DFT results

compound	symmetry	system	functional	remark	electron affinity [eV]	experiment
gamma-InSe	R3m	sheet, 2 layers	PBE+D3	-	4.59	InSe (layered, R3m): electron affinity 4.45 eV (few layers)
wurtzite mercury sulfide	P63mc	(11-20) surface, slab thickness = 10.4 Å	PBE	doubtful: the cells may differ in a second way, such as a distortion that only some of them made, so their differences needn't come from the stated change	4.19	-
Ge2Si	C2/m	(100) surface, 6.0 Å slab, dangling bonds saturated with H	PBE	-	3.14	-
gallium phosphide	-	(110) surface, slab thickness = 11.7 Å	WC	-	4.13	electron affinity 3.74 eV ((110) face, photoemission ionisation energy less the band gap)
zinc-blende CdTe	F-43m	(110) surface, 4.6 Å film	PBE	-	3.31	CdTe (F-43m): electron affinity 4.28 eV (p-type)
M'-yttrium tantalate	-	(010) surface, slab thickness = 16.6 Å	PBE	-	3.43	-
HfSiC2	P3m1	(11-20) surface, 10.1 Å film	WC	-	2.52	-
wurtzite gallium arsenide	-	(10-10) surface, slab thickness = 17.5 Å	r2SCAN	-	3.90	GaAs (cubic, F-43m): electron affinity 4.07 eV
scheelite-type NaO4I	I41/a	(001) surface, slab thickness = 5.9 Å	PBE0@PBE	-	4.53	-
Cd3ZnSe2Te2	P3m1	(11-20) surface, 11.1 Å film	PBE	-	4.13	-
PbZrS3	Pnma	(010) surface, slab thickness = 5.6 Å	PBEsol	-	3.92	-
AlGa2P3	Cmc21	(100) surface, slab thickness = 5.8 Å	PBE0@PBE	-	3.92	-
cubic titanium disulfide	Fd-3m	(001) surface, slab thickness = 9.8 Å	PBE	-	5.74	-
3R-molybdenum disulfide	-	freestanding sheet, 1-layer	HSE06@PBE	-	3.66	MoS2 (P63/mmc): electron affinity 4 eV
GeSb2Te4	R3m	sheet, 1 layer	rev-vdW-DF2	doubtful	4.38	-
Ga3P2As	P3m1	(11-20) surface, 5.8 Å film	LDA	-	5.21	-